Computed values

* bismuth oxyfluoride (space group Cc): hybrid DFT (HSE06) E_f -1.64 eV/atom
* anti-rutile dititanium nitride: DFT (r2SCAN) E_f -1.46 eV/atom; vs observed: formation enthalpy -397.4 kJ/mol, or -1.373 eV/atom (handbook value quoted as experimental)
* Li2MgF4 (space group C2/m): r²SCAN+U E_f -3.43 eV/atom
* stannite copper zinc germanium sulfide (space group I-42m): r²SCAN+rVV10 E_f -0.56 eV/atom
* KCaScF6 (space group Imma), no spin: DFT (r2SCAN) E_f -3.95 eV/atom
* Sc3NiCuSi (space group P21/m): DFT (r2SCAN) E_f -0.54 eV/atom
* Sr2Ni2O3F2 (space group Fmmm): DFT (r2SCAN) E_f -2.27 eV/atom
* Na3AcO3 (space group Pm-3m): DFT (r2SCAN) E_f -2.14 eV/atom
* Ag2BeSiS4 (space group I-4): r²SCANh E_f -0.69 eV/atom
* Pb2CrOsO6 (space group P4/mmm): r²SCAN+U E_f -1.53 eV/atom
* CsI3 (space group R-3m): r²SCAN+rVV10 E_f -0.93 eV/atom; vs observed: CsI3 (Pnma): formation enthalpy -361.9 kJ/mol (298.15 K, National Bureau of Standards evaluation of measurements)
* lithium perchlorate (space group F-43m): DFT (r2SCAN) E_f -0.61 eV/atom; vs observed: LiClO4 (Pnma): formation enthalpy -380.7 kJ/mol (298 K)
* LaReB4 (space group Cmmm): DFT (r2SCAN) E_f -0.48 eV/atom
* NiTcO2(OH)2 (space group Fdd2): DFT (r2SCAN) E_f -1.34 eV/atom
* Cd2O(OH)2 (space group P-3m1): r²SCAN+D3 E_f -1.18 eV/atom
* Co3O2(BO3) (space group P2/m): r²SCAN+U E_f -1.66 eV/atom